{"formula": "copper pyrovanadate (Cu2V2O7)", "sg": "C2/m, #12", "case": "shear strain of +1.12% between the [100] and [010] directions", "xc": "GGA-PBE", "magnetic moment [μ_B/atom]": 0.0}
{"formula": "YCrGe2", "sg": "Cmcm", "xc": "GGA-PBEsol", "magnetic moment [μ_B/atom]": 0.7}
{"formula": "Sr2OsGeO6", "sg": "Fm-3m", "xc": "revPBE", "magnetic moment [μ_B/atom]": 0.2}
{"formula": "CaNi4O8", "sg": "R-3m, #166", "xc": "vdW-DF", "magnetic moment [μ_B/atom]": 0.1}
{"formula": "LiInCo2O4", "sg": "C2/m, #12", "case": "fixed LiAgCo2O4 cell", "xc": "RPBE", "magnetic moment [μ_B/atom]": 0.8}
{"formula": "HfRuTi2O8", "sg": "P2, #3", "xc": "GGA-PBEsol", "magnetic moment [μ_B/atom]": 0.2}
{"formula": "inverse Heusler Mn2CoSb", "xc": "GGA-PBEsol", "magnetic moment [μ_B/atom]": 1.0, "experimental value": "saturation moment per atom 0.98 μB (polycrystal, 5 K, SQUID)"}
{"formula": "AgCo", "sg": "R-3m, #166", "xc": "GGA-PBE", "magnetic moment [μ_B/atom]": 0.9}
{"formula": "rhenium ditelluride (ReTe2)", "sg": "Pa-3, #205", "case": "(110)-plane biaxial strain: -1.6%", "xc": "GGA-PBE", "magnetic moment [μ_B/atom]": 0.2}
{"formula": "TiTaCo6", "sg": "P4/mmm", "case": "+3% biaxial strain in the (100) plane", "xc": "GGA-PBE", "magnetic moment [μ_B/atom]": 0.6}
{"formula": "Fe11Ni", "sg": "P-6m2, #187", "case": "fixed Ru11Ni cell", "xc": "GGA-PBE", "magnetic moment [μ_B/atom]": 2.6}
{"formula": "CaMnSi", "sg": "P4/nmm", "case": "+0.75% uniaxial strain along [001]", "xc": "r²SCAN", "magnetic moment [μ_B/atom]": 0.8}
{"formula": "TiCoGe", "sg": "P-62m, #189", "case": "(11-20) plane strained biaxially by +2.4%, remaining dimensions unchanged", "xc": "GGA-PBE", "magnetic moment [μ_B/atom]": 0.1}
{"formula": "PdNi", "sg": "R-3m, #166", "xc": "GGA-PBEsol", "magnetic moment [μ_B/atom]": 0.5}
{"formula": "BiVS4", "sg": "P2/m", "case": "+1.5% uniaxial strain along [010]", "xc": "PBE+D3(BJ)", "magnetic moment [μ_B/atom]": 0.0}
{"formula": "VOClBr", "sg": "Imm2, #44", "xc": "PBE+D3(BJ)", "magnetic moment [μ_B/atom]": 0.2}